PBEsol predicts that NaLi2InP2 (P-3m1) (remark: doubtful: the cell is unstable against strain in DFT) has an elastic constant C11 of 66.57 GPa, an elastic constant C12 of 55.07 GPa, an elastic constant C13 of 18.02 GPa, an elastic constant C33 of 41.29 GPa and an elastic constant C44 of 17.46 GPa.
r2SCAN+SOC predicts that monoclinic LuAcK2Se4 (P2/m) has a calculated smallest direct gap of 2.402 eV.
rMS-RPBEl predicts that AlN (under biaxial strain of -2.4% in the (11-20) plane) has an energy relative to the unstrained cell of 15.40 meV/atom and a mean in-plane stress, positive in tension of -9.344 GPa.
r2SCAN gives tetragonal BaLi2SiS4 (I-42m) (fixed Li2RaSiS4 cell) (remark: without LO-TO splitting) a highest zone-center phonon of 499 cm-1.
r2SCAN gives V5Ir (Cmmm) a resistivity at 300 K of 13.5 μΩ cm.
HSE06 predicts that tetragonal AlMn4C (I422) has a volume of 9.7 Å³/atom.
r2SCAN predicts that monoclinic Au3K2RbCs3Cl3 (Cm) (remark: doubtful) has a hole mass (harmonic mean over directions) of 3.329 m_e.
PBEsol+D3(BJ) predicts that cubic BaKP (F-43m) (remark: without LO-TO splitting) has a highest zone-center phonon of 194 cm-1.
r2SCAN gives monoclinic In3Sc2YS6 (C2/m) (remark: doubtful) an electron effective mass of 0.93 m_e.
r2SCAN predicts that triclinic Cd2SiSeS3 (P1) has a lowest optical phonon at the zone centre (negative if imaginary) of 60.29 cm⁻¹.
r2SCAN50 predicts that rhombohedral MgGeN2 (R3m) (uniaxial strain ε = -0.5% along [0001]) has a calculated band gap of 4.69 eV. Measurements on MgGeN2 (Pna21) find a band gap of 4.28 eV (film, optical transmittance).
r2SCAN predicts that orthorhombic Ga2SSe2 (Imm2) (remark: doubtful: two programs disagree under PBEsol) has a mean distance to the nearest neighbour of 2.304 Å.
MACE-MPA-0+D3(BJ) (machine-learned potential) gives SrSiO3 (Pm-3m) (+1.5% uniaxial strain along [110]) an energy relative to the unstrained cell of 2.653 meV/atom and a uniaxial stress, positive in tension of 5.639 GPa.
optB86b-vdW predicts that monoclinic H2Pb2SOI2 (Cm) has a hole mass (harmonic mean over directions) of 1.039 m_e.
r2SCAN gives tetragonal CuAg3Cl4 (I-42m) a formation energy of -0.58 eV/atom.
PBEsol predicts that cubic CoCr2 (Fd-3m) (remark: without LO-TO splitting) has a highest zone-center phonon of 346 cm-1.
PBE0 predicts that Zn5S4Te (R3m) has a calculated band gap of 1.84 eV.
r2SCAN gives trigonal AlCo2Si2 (P-3m1) (under biaxial strain of +3% in the (0001) plane) (remark: without LO-TO splitting) a highest zone-center phonon of 450 cm-1.
HSE06 gives tetragonal HfO2 (P4_2/nmc) a calculated band gap of 6.36 eV. Measurements on HfO2 (monoclinic, P21/c) find a band gap of 5.7 eV.
optB88-vdW predicts that rhombohedral Zn2HgMgTe4 (R3m) has a hole mass (harmonic mean over directions) of 0.140 m_e.
HSE06 predicts that trigonal Ca2GeS3 (P-3m1) has a calculated smallest direct gap of 2.547 eV and a hole mass (harmonic mean over directions) of 0.742 m_e.
HSE06 predicts that Y2AlGaO4S2 (I4mm) has a highest zone-centre vibration of the computed cell of 691.1 cm⁻¹ and an energy of mixing from YAlO2S and YGaO2S in the P4mm structure of 1.260 meV/atom.
r2SCAN predicts that cubic IrMoNb2 (Fm-3m) has a density of 12.05 g/cm³, a mean distance to the nearest neighbour of 2.768 Å, a lattice constant a of 6.393 Å and a mean distance from the Ir site to its 8 nearest neighbours of 2.768 Å.
r2SCAN predicts that triclinic Hf2Zn2S5O (P1) has a mean electronic relative permittivity of 7.185 and a long-wavelength refractive index (mean over directions) of 2.680.